ordered RbMg0.5Cd0.5F3 (Fm-3m, no. 225) was studied in PBEsol, where its volume equals 15 Å³ per atom. TiRuPdGa (I-4m2) (on the lattice of ZrRuPdGa) was studied in PBEsol, where its density of states within about 0.2 eV of the Fermi level equals 0.356 states/eV per atom, its mean Fermi velocity equals 5.254 10⁵ m/s, its Drude plasma energy (mean over directions) equals 4.177 eV, its Drude plasma energy (in the basal plane) equals 1.497 eV, its Drude plasma energy (along c) equals 6.918 eV and its resistivity times mean free path, ρλ (mean over directions) equals 15.87 10⁻¹⁶ Ω m². Within PBEsol, AlZr6Sn (P-6m2, no. 187) (remark: without LO-TO splitting) is found to have a top optical phonon of 244 cm⁻¹. ordered CsNaMg0.5Zn0.5O2 (C2, no. 5) was studied in LDA, where its energy of formation equals -1.7 eV per atom. Sr2Mg2HfScPt4 (C222, no. 21) was studied in HSE06, where its bulk modulus equals 82 GPa. orthorhombic CuGeO3 (Pmma) (+1% biaxial strain in the (001) plane, other dimensions held) was studied in rVV10 (remark: not the ground state; without LO-TO splitting), where its top optical phonon equals 781 cm⁻¹. In experiments on unstrained CuGeO3 (orthorhombic, non-dimerized, Pmma), the highest zone-centre phonon is 890.9 cm⁻¹ (single crystal, inelastic neutron scattering). SrNiCl6 (R-3m, no. 166) was studied in PBEsol, where its energy of formation equals -1.2 eV per atom. Within r2SCAN, Ti6Sn2O (P-3m1, no. 164) (remark: doubtful) is found to have a resistivity from phonons at 300 K (in the basal plane) of 219.0 μΩ cm, a resistivity from phonons at 300 K (along c) of 87.60 μΩ cm, an electron-phonon coupling constant λ of 0.815 and an electrons' mean free path at 300 K of 1.411 nm. Within r2SCAN, LiZnBiF6 (P3) is found to have an energy of formation of -2.7 eV per atom. Within HSE12s, HfTe (P-6m2, no. 187) (pressure: 4 GPa) is found to have a volume of 22 Å³ per atom. ordered Mg0.5Hg0.5O (R-3m, no. 166) was studied in WC, where its mean electron mass equals 0.42 electron masses. Within HSE03, ordered SrMgZnSi1.5Ge0.5 (C2, no. 5) (at the lattice parameters of Sr2Mg2Au2Si3Ge) is found to have a density of states within about 0.2 eV of the Fermi level of 0.209 states/eV per atom. hexagonal GaTe (P63/mmc, no. 194) (strained +3.6% in shear between [11-20] and [1-100]) was studied in rVV10 (remark: without LO-TO splitting), where its top optical phonon equals 265 cm⁻¹. When GaTe (P63/mmc) is measured, the highest zone-centre phonon is 287.1 cm⁻¹ (film, micro-Raman). CdHfF6 (Fm-3m, no. 225) was studied in optB88-vdW, where its volume equals 19 Å³ per atom. AuSiP2 (P-4m2) was studied in LDA, where its bulk modulus equals 108 GPa. SrNi (P63/mmc, no. 194) (at the lattice parameters of BaNi) was studied in r2SCAN, where its net moment equals 0.2 μB per atom. Within HSE06, CdPb2S3 (Immm) (remark: doubtful) is found to have a mean electron mass of 0.21 electron masses. Within HSE06, Rb3NbSeTe3 (R3m, no. 160) (biaxial ε∥ = +2.4%, (0001) plane) is found to have a computed band gap of 2.0 eV. Na6OTe2 (P-3m1, no. 164) was studied in r²SCAN+D3(BJ)-ATM, where its static permittivity equals 10. Co2AlSi2 (P-3m1, no. 164) was studied in HSE06, where its density of states within about 0.2 eV of the Fermi level equals 0.209 states/eV per atom. ordered Mg0.25Hg0.5Zn0.25Te (R3m, no. 160) was studied in PET-OMAD-S (machine-learned potential), where its lowest optical phonon at the zone centre (negative if imaginary) equals 13.47 cm⁻¹, its mean lattice thermal conductivity at 300 K equals 0.707 W/(m K), its lattice thermal conductivity across the c axis at 300 K equals 0.898 W/(m K), its lattice thermal conductivity along the c axis at 300 K equals 0.324 W/(m K) and its mean lattice thermal conductivity at 300 K with a single isotope of each element equals 0.713 W/(m K). FeB2 (R-3m, no. 166) was studied in r2SCAN, where its lowest optical phonon at the zone centre (negative if imaginary) equals 245.9 cm⁻¹. MgHfCu4 (F-43m, no. 216) was studied in r2SCAN, where its energy of formation equals -0.1 eV per atom. Within r2SCAN, brookite TiO2 (Pbca) (-0.8% uniaxial strain along [001]) is found to have a computed smallest direct gap of 2.730 eV. In experiments on unstrained TiO2 (brookite, Pbca), the band gap is 3.0 eV. Within revTPSS, cubic perovskite CsTaO3 is found to have a volume of 14 Å³ per atom. Ta2HfW3 (Cmmm, no. 65) (at the lattice parameters of Ta2NbW3) was studied in PBEsol, where its resistivity at 300 K equals 13 μΩ cm. In4AlBi4Sb (P1, no. 1) was studied in HSE06 (remark: doubtful: it includes the strain energy of another functional's geometry), where its energy of mixing from In4AlSb5 and In4AlBi5 in the I-4 structure equals 1.868 meV/atom. Within HSE06, ordered Al0.25In0.75P0.5As0.25Sb0.25 (P1, no. 1) (uniaxial strain ε = -1% along [010]) is found to have a computed band gap of 1.2 eV. Within DD-RSH-CAM, HgP2 (Pna21, no. 33) is found to have a computed band gap of 1.8 eV. Zr4InGeN2 (P-6m2, no. 187) was studied in PBEsol, where its resistivity at 300 K equals 33 μΩ cm. WMn2Pt (P4/mmm) (+1.6% uniaxial strain along [110], other dimensions held) was studied in PBEsol (remark: without LO-TO splitting), where its top optical phonon equals 258 cm⁻¹. Within r2SCAN, ordered Hg0.25Cd0.75S0.5Te0.5 (P3m1, no. 156) is found to have a density of 5.892 g/cm³, a mean distance to the nearest neighbour of 2.629 Å, a lattice constant a of 4.397 Å, a lattice constant c of 14.43 Å and a mean distance from the Cd site to its 4 nearest neighbours of 2.695 Å.